Q: What does r²SCAN+U give for MgFeSn2O6 [P1, no. 1]?
A: The magnetic moment is 0.0 μB/atom.

Q: What does r²SCAN+U give for Fe13O14 [R-3, no. 148]?
A: The magnetic moment is 0.1 μB/atom.

Q: What does r2SCAN give for Mn4P6N12S [I-43m, no. 217]?
A: The magnetic moment is 0.0 μB/atom.

Task: estimate the r2SCAN result for Mn2CoGa [Imm2, no. 44].
Answer: magnetic moment 0.0 μB/atom
Experiment gives Mn2CoGa (F-43m) a net moment of 0.512 μB/atom (at 2 K, by magnetometry, on a single crystal).

Q: What does r2SCAN give for monoclinic iron germanide?
A: The magnetic moment is 1.1 μB/atom.
In experiments on FeGe (B20, P213), the saturation moment per atom is 0.5 μB (bulk, field-saturated helimagnet).

Q: What does r²SCAN+U give for 6H-perovskite Ba3CoSb2O9?
A: The magnetic moment is 0.0 μB/atom.
As measured, Ba3CoSb2O9 (P63/mmc) has a saturation moment per atom of 0.1287 μB (single crystal, in a saturating field, in the basal plane, 1.3 K, pulsed-field magnetization above the 31.9 T saturation field).

Task: estimate the r2SCAN result for Ba6ZnRu2O12 [C2/m, no. 12].
Answer: magnetic moment 0.0 μB/atom

Task: estimate the r2SCAN result for La3Ga5NbO14 [C2, no. 5].
Answer: magnetic moment 0.0 μB/atom

Q: What does r²SCAN+rVV10 give for NbVS5 [P2_1/m, no. 11]?
A: The magnetic moment is 0.2 μB/atom.

Q: What does r²SCAN+U give for Ba3VO5 [I4/mcm, no. 140]?
A: The magnetic moment is 0.0 μB/atom.

Task: estimate the r2SCAN result for La5V3O7Se6 [Pmmn, no. 59].
Answer: magnetic moment 0.2 μB/atom

Task: estimate the r²SCAN+U result for monoclinic potassium chromium trifluoride.
Answer: magnetic moment 0.0 μB/atom

Task: estimate the r²SCAN+U result for Ni3Mo2O8(SeO3) [P-1, no. 2].
Answer: magnetic moment 0.4 μB/atom

Q: What does r²SCAN+U give for CaLaMnNbO6 [Pc]?
A: The magnetic moment is 0.0 μB/atom.

Task: estimate the r2SCAN result for copper selenate [Pnma, no. 62].
Answer: magnetic moment 0.0 μB/atom

Q: What does r2SCAN give for Hf6VSb2 [P-62m, no. 189]?
A: The magnetic moment is 0.1 μB/atom.

Q: What does r²SCAN+U give for GaVF6 [R-3, no. 148]?
A: The magnetic moment is 0.2 μB/atom.

Q: What does r²SCAN+U give for TaMoO5 [C2/c, no. 15]?
A: The magnetic moment is 0.1 μB/atom.

Task: estimate the r²SCAN+rVV10 result for Mn3PSe8 [R-3m, no. 166].
Answer: magnetic moment 0.0 μB/atom